DFT results

| formula | symmetry | method | remark | result | observed |
|---|---|---|---|---|---|
| O29W10 | P2/m, no. 10 | r²SCAN | - | ΔE_f -2.31 eV atom⁻¹ | formation enthalpy -16200 kJ/mol for W20O58, or -2.15 eV/atom (monoclinic) |
| 1T-vanadium diselenide | P-3m1, no. 164 | PBE0 | without LO-TO splitting | maximum zone-center phonon frequency (no LO-TO splitting) 342 1/cm | - |
| C15 HfV2 | - | r2SCAN+D4 | - | sound velocity, longitudinal 4.20 km/s; transverse elastic wave velocity 1.92 km/s; Debye temperature θ_D 251 K | Debye temperature 187 K (Laves phase, calorimetric) |
| CuMg2 | Fddd, no. 70 | r2SCAN+D3 | - | V/N 17.3 Å³ per atom | volume 18.22 Å³/atom (diffraction) |
| Dy4GaS9Sb | Aea2, no. 41 | RPBE | 4f levels left out | calculated band gap 2.30 eV | band gap 2.58 eV (orthorhombic) |
| AlOCl (aluminium oxychloride) | Pmmn, no. 59 | r²SCAN | - | ΔE_f -2.63 eV atom⁻¹ | formation enthalpy -794.8 kJ/mol (powder, 298 K, solution calorimetry) |
| I5LaO16V | P21/c, no. 14 | r2SCAN+D4 | - | V/N 15.2 Å³ per atom | volume 15.52 Å³/atom (293 K, diffraction) |
| Bi2O2Se | I4/mmm | r2SCANh | - | high-frequency dielectric constant 10.3 | electronic permittivity 13.3 (single crystal, in the basal plane, infrared reflectivity fit) |
| hexagonal close-packed zirconium | - | HSE06+D3 | - | incompressibility 106 GPa | bulk modulus 94.9 GPa (hcp) |
| tetragonal AuBr3Cs perovskite | - | LDA | - | calculated band gap 0.06 eV | band gap 1.6 eV |
| InNd4S9Sb | P43212, no. 96 | vdW-DF2 | - | ΔE_f -1.68 eV atom⁻¹ | - |
| xenotime-type scandium orthophosphate | - | vdW-DF2 | - | unit-cell parameter a 6.706 angstrom; lattice constant c 5.920 angstrom | a = 6.574, c = 5.791 Å (diffraction) |